| crystal | space group | system | method | remark | result | expt. |
|---|---|---|---|---|---|---|
| NaCl-type LiBr | - | - | r2SCAN+rVV10 | - | atomic volume 20.1 A^3/atom | volume 20.81 Å³/atom (diffraction) |
| cubic perovskite LaAlO3(1 1 0) slab | - | - | r2SCAN meta-GGA | may be polar | specific surface energy 4.56 J m⁻² | - |
| Ti3Ag2 | I4/mmm, #139 | - | r2SCAN meta-GGA | - | atomic volume 17.1 A^3/atom | - |
| Cu3TaTeSe2S | Cm | - | HSE06 hybrid DFT | - | calculated E_g 2.15 eV | - |
| LaAu3In4 | P4/mmm, #123 | wavelength: 300, thickness: 10 | PBEsol, from the optical spectrum | - | plasma frequency of the Drude term 5.35 eV | - |
| Ni2MnSi | Fm-3m | (110) surface | r2SCAN meta-GGA | - | specific surface energy 1.58 J m⁻² | - |
| BaGe5 | Imma, #74 | - | r2SCAN meta-GGA | - | current spin polarization P (majority minus minority) 0.00 %; lowest Drude plasma frequency in any crystal direction 1.81 eV; max. eigenvalue of the ω_p tensor 7.73 eV; electron mean free path–resistivity product λρ_0 21.8 10⁻¹⁶ Ω m²; resistivity times electron mean free path along the axis where the product is smallest 9.0 10⁻¹⁶ Ω m²; highest ρλ among the transport axes 109.9 10⁻¹⁶ Ω m² | - |
| HfW2O8 | C2/c | - | r2SCAN+rVV10 | - | mass per unit volume 8.12 g/cm3; energy above the lowest-energy combination of other phases 34 meV atom⁻¹; atomisation energy per atom 6.91 eV/atom | - |
| CuMg2InS4 | Pmn2_1, #31 | - | HSEsol | - | calculated E_g 2.48 eV | - |
| Ba2VN3 | Cmce | - | HSE06 hybrid DFT | - | valence band complexity factor N_v*K* from HSE06 0.9; hole mass m_h along the lowest-mass direction with the HSE06 hybrid functional 1.22 m_e; maximum effective mass of holes over all directions with the HSE06 hybrid functional 2.04 m_e; smallest HSE06-calculated vertical energy distance from the hole band to the next band near the VB edge 0.09 eV; assured hole complexity factor calculated with the HSE06 hybrid functional 0.9; assured HSE06 hole DOS effective mass 1.56 m_e | - |
| Cs2CaSe2 | Ibam, #72 | - | HSE06 hybrid DFT | - | calculated smallest valence-to-conduction band separation at the same k-point 3.55 eV | - |
| cubic perovskite BaNbO3 | - | - | r2SCAN meta-GGA | - | shear modulus G 100 GPa; Young's modulus 253 GPa | - |
| ordered CuGa0.5Al0.5S2 | I-4, #82 | - | r2SCAN meta-GGA | - | shear modulus G 39 GPa; Young's modulus 101 GPa | - |
| ordered AgGaTe1.5S0.5 | C2, #5 | - | strained cells' stresses (r2SCAN+rVV10) | - | longitudinal elastic constant supplied to AMSET 72 GPa | - |
| AgZnGaTe3 | C222_1, #20 | temperature: 300, grain: 20 | Boltzmann equation in r2SCAN+rVV10 | - | mean κ_lat at T = 300 K obtained by solving the phonon Boltzmann equation with r2SCAN force constants 2.62 W/m-K; lowest principal lattice thermal conductivity at 300 K from the phonon Boltzmann equation with r2SCAN force constants 2.16 W/m-K; max-to-min anisotropy ratio of the phonon thermal conductivity at 300 K from r²SCAN BTE calculations 1.33; mean fractional phonon linewidth at T = 300 K from r²SCAN Boltzmann transport calculations 2.19 %; proportion of κ_L due to wave-like phonon tunnelling at 300 K (Boltzmann equation, r2SCAN) 4.63 %; orientationally averaged lattice contribution to the thermal conductivity for a crystallite size of 20 nm at 300 K (vdW-corrected r2SCAN) 0.936 W/m-K | - |
| LiBa2Rh | R3m, #160 | - | phonons alone in PBEsol, at 300 K | - | electron mean free path at 300 K 9.1 nm | - |
| Mg2Ag5(2 2 1) slab | C2/c, #15 | - | r2SCAN meta-GGA | - | specific surface energy 1.00 J m⁻² | - |
| ordered Hg0.5Cd0.5O | C2/m, #12 | - | r2SCAN meta-GGA | - | mass per unit volume 8.89 g/cm3; energy above the lowest-energy combination of other phases -17 meV atom⁻¹; atomisation energy per atom 2.66 eV/atom | - |
| Ni2SbTe | P-6m2, #187 | - | r2SCAN meta-GGA | - | bulk elastic modulus 114 GPa | - |
| pyrochlore Y2Mn2O7 | - | - | r2SCAN meta-GGA | - | mass per unit volume 5.47 g/cm3; energy above the lowest-energy combination of other phases -76 meV atom⁻¹; atomisation energy per atom 6.09 eV/atom | - |
| Sc3N2(01-15) slab | R-3m, #166 | - | r2SCAN meta-GGA | - | vacuum work function 2.78 eV | - |
| Ba2DyReO6 | Fm-3m, #225 | - | r2SCAN meta-GGA | - | ΔE_f -2.94 eV/atom | - |
| AgAlCl4 | I-4, #82 | - | HSE06 hybrid DFT | - | calculated smallest valence-to-conduction band separation at the same k-point 5.33 eV; calculated band gap with SOC 5.14 eV | - |
| K2CuNbSe4 | Fddd, #70 | gap: HSE06, wavelength: 589, thickness: 500 | r2SCAN with independent particles and HSE06's gap, at long wavelengths | - | zero-frequency IPA refractive index n(0) 2.33; long-wavelength birefringence in the independent-particle approximation 0.211 | - |
| Sr3Ta6Si4O26(21-30) slab | P-62m, #189 | - | r2SCAN meta-GGA | may be polar | specific surface energy 1.48 J m⁻² | - |
| Ti2V2O7 | P-1, #2 | - | r2SCAN meta-GGA | without LO-TO splitting | highest phonon wavenumber at q = 0 (without LO–TO splitting) 741 1/cm | - |
| CaAl2SiN4 | I-42m, #121 | - | Boltzmann equation in r2SCAN | - | proportion of κ_L due to wave-like phonon tunnelling at 300 K (Boltzmann equation, r2SCAN) 0.68 %; max-to-min anisotropy ratio of the phonon thermal conductivity at 300 K from r²SCAN BTE calculations 1.39; κ_lat along the lowest-conductivity axis (T = 300 K, r²SCAN) 31.2 W/m-K; mean fractional phonon linewidth at T = 300 K from r²SCAN Boltzmann transport calculations 0.53 %; mean κ_lat at T = 300 K obtained by solving the phonon Boltzmann equation with r2SCAN force constants 39.35 W/m-K | - |
| Sc2NiAs | Amm2, #38 | - | Meep, on r2SCAN+rVV10 | - | wire-grid polarisation extinction ratio for 193 nm light 20.9 dB; optical transmission through the wire-grid polarizer (WGP) at 193 nm 28 % | - |
| TlGaTe2 | I4/mcm, #140 | - | an optimally tuned hybrid with spin-orbit coupling | - | calculated E_g 0.88 eV | band gap 0.84 eV (thermal gap from electrical transport) |
| BaPd2S3 | P21/m | - | r2SCAN+rVV10 | - | atomic volume 23.5 A^3/atom | - |
| Hf2Ti2C3 | C2/m, #12 | - | Eliashberg theory (on r2SCAN's linear response, with PBEsol's spin-orbit correction) | - | Sommerfeld constant from r2SCAN with any spin-orbit coupling correction included 7.08 mJ/(mol K²); anisotropic Eliashberg Tc with the r2SCAN functional (incl. SOC correction, if any) 0.0 K; electron-phonon coupling parameter λ_el-ph 0.26; superconducting transition temperature from isotropic Eliashberg theory 0.0 K; λ⟨ω²⟩ (r2SCAN, with any SOC correction) 635 meV²; α²F-weighted log-average phonon energy from r2SCAN, including any correction for SOC 36.3 meV | - |
| AgCuCdSiTe4 | I-4, #82 | - | r2SCAN+rVV10 | - | phonon thermal conductivity κ_ph in the direction where it is highest, from the Boltzmann equation with r2SCAN at 300 K 2.09 W/m-K | - |